Sc2Ge2S5 (P-3m1) by LDA -> hole mass (harmonic mean over directions) 0.663 m_e
half-Heusler ZrNiSn (#216) by r2SCAN -> volume 19.0 Å³ per atom [lab value: volume 19.04 Å³/atom (diffraction)]
Ti2CuAl (#123), neutral antisite Cu on the Al sublattice (CuAl), periodic cell with 32 atoms by r2SCAN -> density of states within about 0.4 eV of the Fermi level 0.974 states/eV per atom
Fe2Co (#67), (1 1 0) face, film 5.8 angstroms in thickness by MEAM (force field) -> surface energy 2.37 J/m²
MgYAuPb (I-4m2), neutral Mg-on-Pb antisite, under -1% of biaxial strain in the (001) plane, 32-atom cell, from the pure elements by PET-OMat-S (machine-learned potential) -> defect formation energy 0.25 eV
HfZr2CN2 (P-3m1) by r2SCAN -> lattice constant a 3.261 Å, lattice constant c 7.985 Å
InGaSSe (#156), As at the S position (AsS) (site 1 of 4), 8.33% As doping by PBE+D3(BJ) (remark: doubtful) -> net spin moment of the cell 0.123 μB, largest spin moment on one atom 0.025 μB
TiVRuC (#164) by PBEsol -> bulk modulus 247 GPa
In2GaP2As (#8) by PET-OMAD-S (machine-learned potential) -> volume 24.4 Å³ per atom
CoAl4 (R-3m), Mn substituting for Co, 14.3% Mn by PBE -> density of states within about 0.4 eV of the Fermi level 0.537 states/eV per atom, spin polarisation near the Fermi level -15.40 %, net spin moment of the cell 6.09 μB, largest spin moment on one atom 2.838 μB
simple cubic Bi (#221) by r2SCAN -> volume 34.4 Å³ per atom [lab value: Bi (R-3m): volume 35.38 Å³/atom (diffraction)]
In2AlGaAs3Sb (#6), neutral Sb vacancy (VSb), periodic cell with 32 atoms by HSE06 (remark: doubtful) -> net spin moment of the cell 0.000 μB, largest spin moment on one atom 0.000 μB